With AM05, we obtain for TiSn2S6 (C2/m) (remark: doubtful: it includes the strain energy of another functional's geometry) an E_f of -0.67 eV/atom. With vdW-DF-cx, we obtain for ordered Ta0.5Nb0.5N (#187) (remark: doubtful: it includes the strain energy of another functional's geometry) an E_f of -1.59 eV/atom. With PET-OMat-S (machine-learned potential), we obtain for alpha-NaS (P-62m) an E_f of -0.84 eV/atom. Measurements on NaS (P-62m) find a formation enthalpy of -397.06 kJ/mol for Na2S2 (β, single crystal, 298.15 K). Calculations on AlB2-type vanadium diboride (#191) with MACE-MPA-0 (machine-learned potential) yield an E_f of -0.74 eV/atom. When it is measured, the formation enthalpy is -203.9 kJ/mol (hexagonal). Calculations on SnO2 (P3221) with LDA (remark: doubtful: it includes the strain energy of another functional's geometry) yield an E_f of -1.55 eV/atom. Experiment gives SnO2 (tetragonal, P42/mnm) a formation enthalpy of -581 kJ/mol (293 K). With MACE-MPA-0+D3(BJ) (machine-learned potential), we obtain for BaSrZrSnO6 (Pmmm) an E_f of -2.96 eV/atom. With PBEsol, we obtain for rhombohedral BiI3 (R-3) (remark: doubtful: it includes the strain energy of another functional's geometry) an E_f of -0.70 eV/atom. In the lab, it shows a formation enthalpy of -36 kcal/mol, or -0.39 eV/atom (AsI3 type, 298 K). Calculations on a 2D sheet of In6Te2Se3S (#8) (thickness 1 layer) with PET-OMAD-S+D3(BJ) (machine-learned potential) yield an E_f of -0.26 eV/atom. With r2SCAN+D3(BJ), we obtain for ordered GeSe1.5S0.5 (#5) (remark: doubtful: it includes the strain energy of another functional's geometry) an E_f of -0.34 eV/atom. Calculations on NbTa3TiC5 (#44) with PBE yield an E_f of -0.72 eV/atom. Calculations on LaNdO3 (P3m1) with LDA yield an E_f of -3.69 eV/atom. With PBEsol, we obtain for RuNi3 (Pmmn) an E_f of 0.12 eV/atom. Calculations on Ti3Sr2BaO9 (#164) with PBEsol yield an E_f of -3.25 eV/atom. Calculations on In2GaAs3 (I-4m2) with LAK (remark: doubtful: it includes the strain energy of another functional's geometry) yield an E_f of -0.40 eV/atom. Calculations on a 2D sheet of ordered ZrSnS2Te1.5Se0.5 with PBEsol yield an E_f of -0.74 eV/atom. With rev-vdW-DF2, we obtain for a sheet of Sb4Se3Te3 (P2/m) (1 layer) an E_f of -0.12 eV/atom. Calculations on ZnHfO3 (#155) with PBEsol yield an E_f of -2.69 eV/atom. Calculations on ordered Mg0.5Cd0.5Se (#160) with r2SCAN+rVV10 (remark: doubtful: it includes the strain energy of another functional's geometry) yield an E_f of -1.08 eV/atom. Calculations on beta-copper pyrophosphate (#12) with MACE-MPA-0 (machine-learned potential) yield an E_f of -1.75 eV/atom. Calculations on LiTaO3 (R-3c) with LDA yield an E_f of -3.01 eV/atom. As measured, LiTaO3 (rhombohedral, R3c) has a formation enthalpy of -1416 kJ/mol (powder, 298 K, oxide melt solution calorimetry with thermochemical cycle). With BLYP, we obtain for ordered Ta0.5Nb0.5O2 (#47) (remark: doubtful: it includes the strain energy of another functional's geometry) an E_f of -2.68 eV/atom. Calculations on Sn2Cu3Ag3 (#6) with optB88-vdW (remark: doubtful: it includes the strain energy of another functional's geometry) yield an E_f of 0.12 eV/atom. With optB88-vdW, we obtain for NbGaS2Se2 (#6) an E_f of -0.74 eV/atom. With PBEsol, we obtain for lautite (CuAsS) an E_f of -0.19 eV/atom. Experiment gives it a formation enthalpy of -64.3 kJ/mol (at 298 K, by electromotive force measurements).